Calculated properties

Q: What does PBEsol give for ZrSi2C3 (No. 44)?
A: The elastic Debye temperature is 543.2 K.

Task: estimate the MACE-MPA-0 (machine-learned potential) result for ordered Hf1.5Ti0.5CN (No. 25).
Answer: volume 11.6 Å³/atom

Q: What does HISS give for ordered Ba3.5Ca0.5Cd (No. 1)?
A: The density of states within about 0.4 eV of the Fermi level is 1.068 states/eV per atom and the energy of mixing from Ca4Cd and Ba4Cd in the I4/m structure is 7.909 meV/atom.

As measured, C6N4 (P21/c) has b = 6.214 Å (295 K, diffraction, on the paper's own axes).
Task: estimate the r2SCAN+D3(BJ) result for TCNE (C6N4) (No. 14) (under an applied pressure of 2 GPa).
Answer: lattice constant a 6.623 Å, lattice constant b 5.775 Å, lattice constant c 9.082 Å, density 1.605 g/cm³, mean distance to the nearest neighbour 1.194 Å and shortest distance from C to its first shell of neighbours 1.152 Å

Task: estimate the SevenNet-0 (machine-learned potential) result for MgCdZnS3 (R3m) (+2% uniaxial strain along [11-20]).
Answer: volume 23.3 Å³/atom

Q: What does TASK give for Mg4SeO3 (Pm-3m)?
A: The mean electron effective mass is 0.34 m_e.

Task: estimate the PET-MAD-S 1.6 (machine-learned potential) result for Fr3CsBr4F4 (No. 38) (remark: without LO-TO splitting).
Answer: highest zone-center phonon frequency 275 cm-1

Task: estimate the r²SCAN result for MgYZn2Al (No. 119) (remark: without LO-TO splitting).
Answer: highest zone-center phonon frequency 302 cm-1

Q: What does optB88-vdW give for YAgCu (No. 107)?
A: The formation energy is -0.26 eV/atom.

Q: What does LAK give for WAl2 (No. 63)?
A: The density of states within about 0.2 eV of the Fermi level is 0.234 states/eV per atom.

Task: estimate the r²SCAN result for delafossite CuScO2 (R-3m).
Answer: mean lattice thermal conductivity at 300 K 25.57 W/(m K), lattice thermal conductivity across the c axis at 300 K 21.61 W/(m K), lattice thermal conductivity along the c axis at 300 K 33.49 W/(m K) and mean lattice thermal conductivity at 300 K with a single isotope of each element 26.23 W/(m K)

Q: What does r²SCAN give for MgHgBeS3 (Imm2)?
A: The hole mass (harmonic mean over directions) is 0.541 m_e.

Q: What does r2SCAN+D3(BJ)-ATM give for Sc2AsPS8 (P1)?
A: The hole mass (harmonic mean over directions) is 1.479 m_e and the energy of mixing from ScPS4 and ScAsS4 in the P-1 structure is 2.303 meV/atom.

Task: estimate the HSE06 result for Rh4PtAl5 (P4/mmm).
Answer: density of states within about 0.2 eV of the Fermi level 0.204 states/eV per atom

Q: What does N12 give for SrCaAuSb (No. 216)?
A: The formation energy is -0.75 eV/atom.

Task: estimate the BLYP result for rock-salt cadmium(II) oxide (biaxial ε∥ = -1.2%, (001) plane).
Answer: density of states within about 0.2 eV of the Fermi level 0.227 states/eV per atom, mean Fermi velocity 2.092 10⁵ m/s, energy relative to the unstrained cell 2.066 meV/atom and mean in-plane stress, positive in tension -2.147 GPa

Task: estimate the WC result for zinc germanium nitride (ZnGeN2) (No. 122) (remark: doubtful: it includes the strain energy of another functional's geometry).
Answer: formation energy -0.28 eV/atom

Task: estimate the PBEsol result for NbWTi2C4 (No. 160).
Answer: formation energy -0.63 eV/atom

Measurements on HfS2 (P-3m1) at ambient pressure find a band gap of 1.9 eV.
Task: estimate the r2SCAN+D3(BJ) result for 1T-HfS2 (P-3m1) (at 8 GPa).
Answer: computed band gap 0.60 eV

Experiment gives unstrained InTe (Fm-3m) a volume of 29.22 Å³/atom (diffraction).
Q: What does rev-vdW-DF2 give for indium monotelluride (InTe) (No. 166) (biaxial ε∥ = -1.6%, (0001) plane)?
A: The volume is 35.6 Å³/atom.

Task: estimate the BLYP result for SrIn2SnO6 (No. 146) (remark: doubtful: it includes the strain energy of another functional's geometry).
Answer: formation energy -1.79 eV/atom

Q: What does MACE-MPA-0 (machine-learned potential) give for PtNi3O6 (No. 146) (biaxial ε∥ = +3%, (0001) plane)?
A: The lowest optical phonon at the zone centre (negative if imaginary) is 150.3 cm⁻¹.

Task: estimate the MACE-MPA-0+D3(BJ) (machine-learned potential) result for SrZn2TeO6 (No. 148).
Answer: formation energy -1.87 eV/atom

Task: estimate the mBEEF result for half-Heusler TiPtGe (No. 216).
Answer: volume 17.2 Å³/atom